First-principles data

monoclinic Co1 F7 Mn1 Y1 in Cc / r²SCAN+U / net moment: 0.00 μB/atom
trigonal Al1 Hf1 Mg1 in P3 / r2SCAN (remark: the magnetic order is undecided) / net moment: 0.02 μB/atom
tetragonal N4 Y5 in I4/m / r2SCAN / net moment: 0.00 μB/atom
CoNi in P-6m2 / r2SCAN / net moment: 1.28 μB/atom; vs measured: CoNi (alloy, Fm-3m): saturation moment per atom 1.235 μB (magnetic induction)